At the r2SCAN+rVV10 level, rhombohedral InS (R-3m) shows a net magnetization of 0.0 Bohr magnetons per atom. At the r2SCAN level, B2 SrCd shows a net magnetization of 0.0 Bohr magnetons per atom. According to r2SCAN+rVV10, orthorhombic K$_3$TaTe$_4$ (Pnma) has a net magnetization of 0.0 Bohr magnetons per atom. At the r2SCAN+U+rVV10 level, tetragonal EuGdCuO$_4$ (I4mm) shows a net magnetization of 0.0 Bohr magnetons per atom. At the r2SCAN+rVV10 level, rhombohedral ordered GeTe$_{0.5}$Se$_{0.5}$ (R-3m) shows a net magnetization of 0.0 Bohr magnetons per atom. According to r2SCAN+U, åkermanite-type Sr$_2$CoSi$_2$O$_7$ has a net magnetization of 0.0 Bohr magnetons per atom. In the lab, it shows a saturation moment per atom of 0.2917 μB (single crystal, in a saturating field, 2 K, high-field magnetization up to 32 T). At the r2SCAN+rVV10 level, rhombohedral K$_3$AuSe$_2$ (R-3c) shows a net magnetization of 0.0 Bohr magnetons per atom. At the vdW-DF-cx level, TiTaSe (P4/nmm) shows a net magnetization of 0.0 Bohr magnetons per atom. At the r2SCAN+rVV10 level, CsCl-type ThBi shows a net magnetization of 0.4 Bohr magnetons per atom. At the r2SCAN level, hexagonal LaMg$_4$Cu (P-62m) shows a net magnetization of 0.0 Bohr magnetons per atom. At the r2SCAN level, orthorhombic LiTi$_3$N$_4$ (Cmmm) shows a net magnetization of 0.0 Bohr magnetons per atom. At the r2SCAN level, monoclinic Sc$_3$PtGe$_3$ (C2/m) shows a net magnetization of 0.0 Bohr magnetons per atom. At the r2SCAN+rVV10 level, orthorhombic MgAl$_2$S$_4$ (Pnma) shows a net magnetization of 0.0 Bohr magnetons per atom. At the r2SCAN level, trigonal HfTi$_2$C$_3$ (P-3m1) shows a net magnetization of 0.0 Bohr magnetons per atom. At the r2SCAN level, SmNi3Zn9 (C2/m) (remark: 4f moments left out) shows a net magnetization of 0.0 Bohr magnetons per atom. At the r2SCAN+rVV10 level, tetragonal NaAlH$_4$ shows a net magnetization of 0.0 Bohr magnetons per atom. At the r2SCAN+rVV10 level, tetragonal HfCuGe$_2$ (P4/nmm) shows a net magnetization of 0.0 Bohr magnetons per atom. At the r2SCAN level, tetragonal AgIn$_3$P$_2$Te$_2$ (P-4m2) shows a net magnetization of 0.0 Bohr magnetons per atom. According to r2SCAN, tetragonal ZrFe$_5$Si$_3$ (P4/mmm) has a net magnetization of 0.0 Bohr magnetons per atom. At the r2SCAN level, hexagonal Hf$_{36}$NiSi$_{17}$C$_{18}$ (P-6m2) shows a net magnetization of 0.0 Bohr magnetons per atom. At the r2SCANh level, monoclinic ordered Hg$_{0.5}$Cd$_{0.5}$O (C2/m) shows a net magnetization of 0.0 Bohr magnetons per atom. According to r2SCAN, half-Heusler ZrCoBi has a net magnetization of 0.0 Bohr magnetons per atom. According to r2SCAN, tetragonal NbW$_7$ (P4/mmm) has a net magnetization of 0.0 Bohr magnetons per atom. According to r2SCAN, rhombohedral Nd$_3$HoZr$_4$O$_{14}$ (R-3m) (remark: 4f moments left out) has a net magnetization of 0.0 Bohr magnetons per atom. At the r2SCAN+rVV10 level, orthorhombic Ba$_2$Ta$_2$O$_7$ (Immm) shows a net magnetization of 0.0 Bohr magnetons per atom. According to HSEsol, stannite Cu$_2$ZnSiTe$_4$ has a net magnetization of 0.0 Bohr magnetons per atom. According to r2SCAN, ZnZrNb2O8 (P2) has a net magnetization of 0.0 Bohr magnetons per atom. According to r2SCAN, GdFeB4 (Pbam) has a net magnetization of 0.9 Bohr magnetons per atom. At the r2SCAN level, monoclinic La$_2$IrGa (P2$_1$/m) shows a net magnetization of 0.0 Bohr magnetons per atom. At the r2SCAN level, MgZn4O5 (P3m1) shows a net magnetization of 0.0 Bohr magnetons per atom. At the r2SCAN level, orthorhombic Ba$_2$ScO$_3$F (Immm) shows a net magnetization of 0.0 Bohr magnetons per atom. According to r2SCANh, tetragonal Mg$_{23}$Zn$_8$GeS$_{32}$ (P-42m) has a net magnetization of 0.0 Bohr magnetons per atom.